{"formula": "Ag2CdSiSe4", "sg": "I-42m", "xc": "HSE", "computed band gap [eV]": 1.35}
{"formula": "InAl4Sb5", "sg": "Imm2", "case": "+1.5% biaxial strain in the (001) plane", "xc": "r2SCANh", "computed band gap [eV]": 1.64}
{"formula": "BeZn₃Se₄", "sg": "R3m, No. 160", "xc": "HISS+SOC", "computed band gap [eV]": 3.16}
{"formula": "CaCuZn₂Sn", "sg": "Fmm2, No. 42", "xc": "HISS+SOC", "computed band gap [eV]": 0.00}
{"formula": "CaLa₂SiN", "sg": "P4/mmm, No. 123", "xc": "HSE", "computed band gap [eV]": 0.00}
{"formula": "Mg₂AgInS₄", "sg": "I4̄2m, No. 121", "xc": "HSE", "computed band gap [eV]": 2.84}
{"formula": "MgAlGaO4", "sg": "Imma", "xc": "GW (G0W0 from HSE06)", "computed band gap [eV]": 6.55}
{"formula": "Mg₃Sc₃Au₂", "sg": "P6̄2m, No. 189", "case": "on the lattice of Mg3Sc3Rh2", "xc": "MS-PBEl", "computed band gap [eV]": 0.00}
{"formula": "Li₂YAlO₄", "sg": "I4̄2m, No. 121", "case": "on the lattice of Li2LaAlO4", "xc": "GW (G0W0 from PBEsol)", "computed band gap [eV]": 6.40}
{"formula": "CsTaOBr₄", "sg": "C2, No. 5", "xc": "HSE", "computed band gap [eV]": 3.42}
{"formula": "HgBeC4N4S4", "sg": "I-4", "xc": "r2SCAN+SOC", "computed band gap [eV]": 2.92}
{"formula": "Ga6PSb5", "sg": "P3m1", "xc": "sX-LDA", "computed band gap [eV]": 0.00}
{"formula": "ScIrCoAl", "sg": "F-43m", "xc": "HSE", "computed band gap [eV]": 0.00}
{"formula": "Sn₃Se₄Te₂", "sg": "P3̄m1, No. 164", "xc": "rVV10", "computed band gap [eV]": 0.00}
{"formula": "RbCa₃ZnPAs₂", "sg": "Pmm2, No. 25", "xc": "HSE", "computed band gap [eV]": 0.82}
{"formula": "In₂AlN₃", "sg": "I4̄m2, No. 119", "case": "-0.75% biaxial strain in the (001) plane", "xc": "GW (G0W0 from r2SCAN)", "computed band gap [eV]": 1.42}
{"formula": "LiY4Zn2Al", "sg": "R-3m", "xc": "HSE", "computed band gap [eV]": 0.00}
{"formula": "ZrRh₂Zn", "sg": "Fm3̄m, No. 225", "case": "on the lattice of TiRh2Zn", "xc": "HSE", "computed band gap [eV]": 0.00}
{"formula": "ordered Ga₀.₇₅Al₀.₂₅P₀.₂₅As₀.₇₅", "sg": "Pmm2, No. 25", "xc": "mTASK", "computed band gap [eV]": 2.11}
{"formula": "ZrV₄Mo₃", "sg": "P4/mmm, No. 123", "xc": "r²SCAN", "computed band gap [eV]": 0.00}
{"formula": "Ti3Pt", "sg": "Pm-3n", "case": "+2% biaxial strain in the (111) plane", "xc": "HSE", "computed band gap [eV]": 0.00, "measured": "unstrained Ti3Pt (A15, Pm-3n): band gap 0 eV (a metal, no gap)"}
{"formula": "ordered Ba₀.₇₅Sr₀.₂₅InN", "sg": "I4mm, No. 107", "xc": "HSE", "computed band gap [eV]": 0.00}
{"formula": "rutile-type ZrO₂", "sg": "P4₂/mnm, No. 136", "case": "at 4 GPa", "xc": "mTASK", "computed band gap [eV]": 5.24, "measured": "ZrO2 (P21/c) at ambient pressure: band gap 5.5 eV"}
{"formula": "ordered In₀.₅Al₀.₅P", "sg": "P3m1, No. 156", "case": "at 4 GPa", "xc": "DD-r2SCANH", "computed band gap [eV]": 2.27, "measured": "In0.5Al0.5P (alloy, F-43m): smallest direct gap 2.69 eV (film, 5 K)"}